DFT results

MACE-MPA-0 (machine-learned potential) run on chromite (FeCr2O4), biaxially strained by +1% in the (001) plane finished: average volume per atom = 11.2 Å^3/atom [experimental value: unstrained FeCr2O4 (Fd-3m): volume = 10.50 Å³/atom (diffraction)]